DFT results

Within DFT-r2SCAN, trigonal Hf3Rh2C2 (space group No. 164) is found to have a bulk modulus B0 of 198 GPa.
Within DFT-r2SCAN, Er2MgSi2 (space group P4/mbm) is found to have a bulk modulus B0 of 86 GPa.
Within DFT-r2SCAN, cubic DyAl3 (space group No. 221) is found to have a bulk modulus B0 of 85 GPa.
Within r²SCAN+rVV10, Zn(OH)2 (space group P212121) is found to have a bulk modulus B0 of 50 GPa.
hexagonal V3GaC2 (space group No. 194) was studied in DFT-r2SCAN, where its bulk modulus B0 equals 216 GPa.
Within DFT-r2SCAN, tetragonal YCu2Ge2 (space group No. 139) is found to have a bulk modulus B0 of 111 GPa.
Within DFT-r2SCAN, tetragonal Ba2ZnGe2O7 (space group No. 113) is found to have a bulk modulus B0 of 84 GPa.
LaVN3 (space group P1) was studied in DFT-r2SCAN, where its bulk modulus B0 equals 130 GPa.
Within DFT-r2SCAN, La2ZnO4 (space group Cmce) is found to have a bulk modulus B0 of 135 GPa.
Within DFT-r2SCAN, tetragonal Sc2NiAl8 (space group No. 123) is found to have a bulk modulus B0 of 101 GPa.
monoclinic Y6C3Se2 (space group No. 12) was studied in DFT-r2SCAN, where its bulk modulus B0 equals 86 GPa.
Within DFT-r2SCAN, Tm2NbCo2 (space group Immm) is found to have a bulk modulus B0 of 103 GPa.
Within DFT-r2SCAN, hexagonal Sc3Ni2In4 (space group No. 174) is found to have a bulk modulus B0 of 92 GPa.
Within DFT-r2SCAN, ε-CoSi is found to have a bulk modulus B0 of 247 GPa. When it is measured, the bulk modulus is 207 GPa.
Within DFT-r2SCAN, orthorhombic TiMo3 (space group No. 71) is found to have a bulk modulus B0 of 226 GPa.
Within r²SCAN+rVV10, rhombohedral Ca2PI (space group No. 166) is found to have a bulk modulus B0 of 38 GPa.